Cs4Sn2Cl4IBr3 (space group Amm2) by HSE06 => theoretical E_gap 2.16 eV
Mo2S2SeTe5W2 (space group Cm, #8), biaxially strained by -1.5% in the (001) plane by GLLB-SC => theoretical E_gap 1.30 eV
CoNa2O4Sc (space group P2/m, #10) by HSE06 => theoretical E_gap 3.76 eV
Ga2GeMn5 (space group I-4m2, #119), biaxially strained by -2% in the (001) plane by HSE12s (remark: not the ground state) => theoretical E_gap 0.00 eV
NiRu2W (space group P4/mmm, #123) by HSE06 => theoretical E_gap 0.00 eV
GeSb2Se4 (space group I-4m2) by PBEsol => theoretical E_gap 0.00 eV
Ga4Al4P5As3 (space group Pmm2), at 8 GPa by HSE06 => theoretical E_gap 1.94 eV
Cd2Pb3S8Sn3 (space group Cm, #8) by PBEsol => theoretical E_gap 0.18 eV
Cl2Sn (space group Fm-3m, #225) by vdW-DF-cx => theoretical E_gap 2.63 eV; vs experiment: Cl2Sn (Pnma): band gap = 3.9 eV
Al2AsGaIn3N5 (space group Cm, #8), -0.5% uniaxial deformation along [010] by r2SCAN => theoretical E_gap 0.00 eV
2H-CuO2Y (space group P63/mmc, #194), biaxially strained by +2.4% in the (10-10) plane by LAK => theoretical E_gap 2.89 eV; vs experiment: unstrained CuO2Y (phase not stated): optical gap = 3.5 eV
NbPdTaTe6 (space group Cm, #8) by HSE06 => theoretical E_gap 0.00 eV
BiCo3O8 (space group R-3m, #166), at 20 GPa by v2-sregTM => theoretical E_gap 0.00 eV
CaInSn (space group P63/mmc, #194), at 1.5 GPa by HSE06 => theoretical E_gap 0.00 eV
Mo3Ti4 (space group C2/m, #12), biaxially strained by +3% in the (100) plane by HSE06 => theoretical E_gap 0.00 eV
AuCs5O2Te (space group P4/mmm, #123), +1.5% uniaxial deformation along [001] by LDA => theoretical E_gap 0.97 eV
Hg5S4SeTeZn (space group Pm, #6), at 1 GPa by r2SCAN => theoretical E_gap 0.00 eV
AsCdI (space group P21/m, #11) by TASK => theoretical E_gap 0.00 eV
Ni4AgGa (space group Cmmm) by LDA (VWN) => theoretical E_gap 0.00 eV
zircon-type ScPO4 (space group I41/amd), +0.8% uniaxial strain along [100] by HSE06 => theoretical E_gap 6.66 eV; vs experiment: unstrained ScPO4 (I41/amd): optical gap = 7.5 eV (powder, exciton peak in VUV luminescence excitation spectrum)
C4H12Br6O4Ta2 (space group P-1, #2) by r2SCAN+D3(BJ) => theoretical E_gap 2.84 eV
KO (space group Cmce, #64), +1.5% uniaxial deformation along [100] by HSE06 => theoretical E_gap 3.96 eV
Pb3SnHgTe5 (space group R3m) by HSE12 => theoretical E_gap 0.52 eV
hexagonal CrSi2, biaxially strained by +0.75% in the (0001) plane by PBEsol => theoretical E_gap 0.32 eV; vs experiment: unstrained CrSi2 (P6222): band gap = 0.3 eV (300 K)